DFT (r2SCAN) run on Ga2 Mg1 Pt4 Zr1 (No. 38), (001)-plane biaxial strain: +1% finished: atomic volume = 16.6 A^3/atom
rev-vdW-DF2 run on Se8 Ti3 V1 (No. 164) finished: mass per unit volume = 5.456 g cm⁻³, average distance from each atom to its closest neighbor = 2.539 Å, unit cell dimension a = 3.490 Å, length of lattice vector c = 23.84 Å, average distance from the V site to its 6 nearest neighbors = 2.514 Å
LAK run on Au1 Cs3 Ge4 (No. 59), -1.5% uniaxial strain parallel to [010] (remark: doubtful) finished: hole eff. mass (directional harmonic avg.) = 0.553 m_0
PET-MAD-S 1.6 (machine-learned potential) run on Ta2W3Mo2 (R-3m) finished: Hill-averaged shear modulus GH = 96.69 GPa, E_Hill = 249.7 GPa, stiffness matrix element C11 = 329.6 GPa, stiffness matrix element C12 = 134.6 GPa, stiffness matrix element C13 = 136.1 GPa, stiffness matrix element C33 = 323.9 GPa
DFT (PBEsol) run on O6 Pb1 Te1 W1 (No. 143) finished: ΔEf = -1.64 eV per atom
CHGNet 0.3.0 (machine-learned potential) run on MgCu2F6 (P-31m) finished: lowest zone-center optical phonon frequency (negative if imaginary) = 110.1 cm-1
MS1 run on IrPO2F6 (Cmmm) finished: net magnetic moment μ = 0.20 μB/atom
WC run on Hg1 In1 Sb1 (No. 12), in the unit cell of HgBiSb finished: electronic DOS in a window of about ±0.2 eV centered on the Fermi energy = 0.526 states/eV per atom
DFT (PBEsol) run on MnAl12 (Im-3), +1.5% biaxial strain in the (001) plane, other dimensions held finished: electronic DOS in a window of about ±0.4 eV centered on the Fermi energy = 0.312 states/eV per atom, strain energy per atom = 4.993 meV per atom, average of the two in-plane principal stresses (tension taken as positive) = 3.240 GPa
sX-LDA run on Li3 O4 V1 (No. 13), -1% uniaxial strain parallel to [010] finished: calculated energy gap = 3.74 eV; vs observed: unstrained Li3 O4 V1 (Pmn21): optical gap 3.87 eV (single crystal, UV-visible transmission edge)
MACE-MPA-0 (machine-learned potential) run on Ge1 Mn1 Zr1 (No. 139) (remark: without LO-TO splitting) finished: top zone-centre optical mode = 250 cm-1
DFT (PBEsol) run on Bi3 Ni1 Pt1 (No. 11), +0.75% uniaxial strain parallel to [001] finished: atomic volume = 22.9 A^3/atom
rVV10 run on C2H7N3O2 (No. 2), P = 1 GPa (remark: doubtful) finished: hole eff. mass (directional harmonic avg.) = 3.328 m_0
DFT (r2SCAN) run on S2 Sc1 Sr1 (No. 123) finished: atomic volume = 22.4 A^3/atom
SevenNet-0 (machine-learned potential) run on Au1 Ba1 Mg1 (No. 189) (remark: doubtful: it relaxed to a cell whose proportions differ from the given one's by over 8%) finished: ΔEf = -0.54 eV per atom
DFT (r2SCAN) run on M'-LuTaO4 (No. 13), (010)-plane biaxial strain: +0.75% finished: atomic volume = 12.0 A^3/atom; vs observed: unstrained LuTaO4 (P2/c): volume 11.92 Å³/atom (diffraction)
HSEsol run on ordered Zn0.5Hg0.5S (No. 11), in the unit cell of CdHgS2 finished: calculated energy gap = 1.75 eV
DFT (r2SCAN) run on Al1 Ba1 Cd2 (No. 63), in the unit cell of BaZn2Al finished: calculated energy gap = 0.00 eV
vdW-DF-cx run on Heusler TiRu2Ga (Fm-3m) finished: atomic volume = 13.7 A^3/atom
DFT (r2SCAN) run on CoB (I41/amd), +0.5% biaxial strain in the (001) plane finished: εzz (z normal to the (001) plane) = -0.382 %
SCAN+rVV10 run on CaAgZnSi2 (F222), I-4m2 order finished: electronic DOS in a window of about ±0.4 eV centered on the Fermi energy = 0.193 states/eV per atom
SevenNet-0 (machine-learned potential) run on Fe3Si (Fm-3m), -4.5% uniaxial strain along [111] finished: atomic volume = 10.8 A^3/atom; vs observed: unstrained Fe3Si (Fm-3m): volume 11.34 Å³/atom (diffraction)
WC run on In1 Pt2 (No. 194) finished: atomic volume = 16.9 A^3/atom
EAM (force field) run on Ni1 Pt3 (No. 123), -0.8% uniaxial strain parallel to [001] finished: strain energy per atom = 0.269 meV per atom, uniaxial stress (tension positive) = -0.779 GPa